First-principles data

[PBE+D3(BJ)] 2H epsilon-gallium(II) selenide, freestanding sheet, 1-layer: electron effective mass = 0.16 mₑ
[HSE06@PBE] (11-20)-oriented trigonal Pb3SSeTe surface (space group P3m1, #156), 4.3 Å thin film: conduction band minimum below the vacuum level = 3.09 eV
[r²SCAN] Heusler Ru2TiSn (space group Fm-3m, #225): cell length a = 6.260 angstrom, density = 9.985 g/cm^3, mean nearest-neighbour (NN) spacing = 2.711 angstrom, shortest nearest-neighbor distance = 2.711 angstrom
[PBEsol] κ-Fe3AlC (space group Pm-3m, #221) (remark: doubtful): magnetization M = 0.31 μ_B/atom
[PBE] monoclinic AlGaO3 (space group C2/m), (100) surface, 15.7 Å film: E_vac − E_VBM = 6.89 eV
[optB88-vdW] (0001)-oriented hcp metallic lead surface, 11.7 Å thin film: work function Φ = 3.78 eV; vs experiment: Pb (phase not stated): work function = 4.25 eV (measured in UHV)
[rev-vdW-DF2] GeBiSbTe4 (space group P2/m), sheet, 1 layer (remark: doubtful): energy of cleavage = 0.33 J m⁻²
[PET-OMAD-S+D3(BJ) (machine-learned potential)] Li4Zn3CdP4 (space group P-43m): E_f = -0.54 eV/atom
[LDA] (11-20)-oriented trigonal ordered Ga0.5Al0.5N surface (space group P3m1, #156), 7.9 Å thin film (remark: doubtful: it includes the strain energy of another functional's geometry): E_surf = 2.21 J m⁻²
[CHGNet 0.3.0 (machine-learned potential)] triclinic Y6Sc6In3Si2N13 (space group P1, #1), large pair separation: pair association energy (negative favors association) = -0.288 eV
[r²SCAN] PdNiSi2 (space group P21/m), neutral Pd vacancy, 32-atom cell, from the pure elements (remark: doubtful: it includes the strain energy of another functional's geometry): formation energy E_f = 2.49 eV
[PBEsol] orthorhombic lead cadmium selenide (PbCdSe2) (space group Pmn21, #31), (100) slab, 4.0 Å thin film: E_surf = 0.24 J m⁻²
[PBEsol] ordered Sb2S0.5SeTe1.5, neutral vacant Se site (VSe) (3-fold site) in a sheet, 20-atom supercell (remark: doubtful): E_vac − E_VBM = 4.33 eV
[vdW-DF2] (110)-oriented tetragonal Mn-Co-Pd compound Mn2CoPd surface (space group P4/mmm, #123), 4.1 Å thin film (remark: doubtful: it includes the strain energy of another functional's geometry): E_surf = 1.58 J m⁻²
[HSE06@PBE] MgSiO3 (space group C2/m), (100) surface, 15.6 Å film: computed minimum direct energy gap = 4.955 eV; vs experiment: bulk MgSiO3 (enstatite, Pbca): band gap = 8.8 eV (300 K, normal-incidence specular reflectance)
[PBE] Pb2ZrTiO6 (space group I4mm), Ga substituting for Pb, 1 in 6 (remark: doubtful): total spin moment per cell = 0.250 μB, largest local spin magnetic moment μ_spin = 0.051 μB
[PET-MAD-S 1.6 (machine-learned potential)] trigonal TaWS2Se2 (space group P3m1, #156), neutral vacant Ta site (VTa), 24-atom supercell, elemental reference states (remark: doubtful: it includes the strain energy of another functional's geometry): formation energy E_f = 4.54 eV
[WC] CrWB2 (space group Amm2), (010) surface, 9.1 Å film (remark: doubtful: it includes the strain energy of another functional's geometry): E_surf = 4.15 J m⁻²
[revPBE] L12 AuCu3 (space group Pm-3m), (111) surface, 4.3 Å film: computed E_g = 0.00 eV; vs experiment: bulk AuCu3 (Pm-3m): band gap = 0 eV (a metal, no gap)
[SevenNet-l3i5 (machine-learned potential)] baddeleyite titania: atomic volume = 9.9 Å³ per atom; vs experiment: volume = 8.68 Å³/atom (diffraction)
[PBEsol] monoclinic Cu-Al compound CuAl3 (space group C2/m, #12), Al-site Ga (GaAl) (next to 8 Al and 4 Cu), 1 out of 27: cell length a = 8.983 angstrom, lattice constant b = 2.801 angstrom, c = 4.776 angstrom, avg. dopant–NN distance (12 neighbors) = 2.788 angstrom, lattice volume change on a per-atom basis = 0.052 %
[r²SCAN] BN (boron nitride), neutral vacant B site (VB) in a sheet, 32-atom supercell: conduction band minimum below the vacuum level = 5.90 eV
[PBE] (111)-oriented L12 MnNi3 surface (space group Pm-3m, #221), 8.2 Å thin film: mean nearest-neighbour (NN) spacing = 2.485 angstrom, separation of the film's two opposite outermost atomic planes = 6.315 angstrom, shortest nearest-neighbor distance = 2.478 angstrom
[LDA] orthorhombic platinum nickel silicide (PtNiSi2) (space group Pmn21, #31), (100) slab, 5.2 Å thin film (remark: doubtful: it includes the strain energy of another functional's geometry): E_surf = 2.09 J m⁻²